First-principles data

formula & symmetry & system & method & remark & highest zone-center phonon frequency [cm-1] & experimental value \\
\hline
CuZn2AlSe4 & I-42m & - & DFT (r2SCAN) & without LO-TO splitting & 350 & - \\
Ti4WRu3 & P4/mmm & on the lattice of Ti4WCo3 & hybrid DFT (HSE06) & without LO-TO splitting & 434 & - \\
Rb2AuBi & Cmcm & - & hybrid DFT (HSE06) & without LO-TO splitting & 148 & - \\
ε-Ti$_{2}$N & - & -3% (110) biaxial strain & DFT (r2SCAN) & without LO-TO splitting & 727 & - \\
MgMn$_{3}$Se$_{3}$Te & P3m1 & - & DFT-PBEsol & not the ground state; without LO-TO splitting & 276 & - \\
HfCu$_{4}$Ga & F$\bar{4}$3m & - & hybrid DFT (HSE06) & without LO-TO splitting & 332 & - \\
Cd$_{3}$ZnSe$_{3}$Te & Pm & -2.4% (010) biaxial strain, out-of-plane dimension fixed & PET-MAD-S 1.6 (machine-learned potential) & without LO-TO splitting & 226 & - \\
HP-Bi$_{2}$O$_{3}$ & P31c & +1.6% (10$\bar{1}$0) biaxial strain, out-of-plane dimension fixed & DFT (r2SCAN) & without LO-TO splitting & 570 & - \\
MgO & R3m & - & DFT-PBEsol & without LO-TO splitting & 602 & MgO (rocksalt, Fm-3m): highest zone-centre phonon = 396 cm⁻¹ (single crystal, 300 K, infrared spectroscopic ellipsometry) \\
VWPd$_{2}$ & Cmmm & - & SevenNet-0 (machine-learned potential) & without LO-TO splitting & 215 & - \\
zinc-blende CdSe & F$\bar{4}$3m & uniaxial ε_[110] = +3%, ε$_{⊥}$ = 0 & hybrid DFT (HSE06) & without LO-TO splitting & 155 & unstrained CdSe (zincblende, F-43m): zone-centre TO phonon = 169 cm⁻¹ (300 K) \\
2H-ZnS & - & +1.5% shear, axes [0001] and [1$\bar{1}$00] & DFT-PBEsol & without LO-TO splitting & 337 & unstrained ZnS (F-43m): highest zone-centre phonon = 277.5 cm⁻¹ (16 K, Raman scattering) \\
Cd$_{4}$SSe$_{2}$Te & Amm2 & - & DFT (r2SCAN) & without LO-TO splitting & 248 & - \\
HfNbC$_{2}$ & P$\bar{6}$m2 & - & hybrid DFT (HSE06) & without LO-TO splitting & 700 & - \\
ZnCd$_{2}$Al$_{2}$S$_{6}$ & P1 & fixed ZnCd$_{2}$Al$_{2}$Se$_{6}$ cell & DFT (r2SCAN) & without LO-TO splitting & 396 & - \\
TiMoGe$_{2}$Si$_{2}$ & Amm2 & uniaxial ε_[001] = +2%, ε$_{⊥}$ = 0 & CHGNet 0.3.0 (machine-learned potential) & without LO-TO splitting & 242 & - \\
Ta$_{4}$NiCo & I422 & [001] axis strained uniaxially by +1% & hybrid DFT (HSE06) & without LO-TO splitting & 329 & - \\
GaAl$_{2}$NP$_{2}$ & Cm & - & PET-MAD-S 1.6 (machine-learned potential) & without LO-TO splitting & 639 & - \\
K$_{2}$SnHfSe$_{4}$ & P2/m & +3.38% shear, axes [100] and [010] & DFT-PBEsol & without LO-TO splitting & 181 & - \\
Li$_{4}$SrSb$_{2}$ & R$\bar{3}$m & - & hybrid DFT (HSE06) & without LO-TO splitting & 388 & - \\
MgWN$_{2}$ & P6$_{3}$mc & - & PET-OMat-S (machine-learned potential) & without LO-TO splitting & 831 & - \\
Li$_{3}$Hg$_{2}$In$_{3}$Te$_{8}$ & P$\bar{4}$ & - & DFT-PBEsol & without LO-TO splitting & 330 & - \\
TiGeAs & I4mm & - & optB88-vdW & without LO-TO splitting & 229 & - \\
NaLiSeO$_{4}$ & I$\bar{4}$ & - & DFT-PBEsol & without LO-TO splitting & 838 & - \\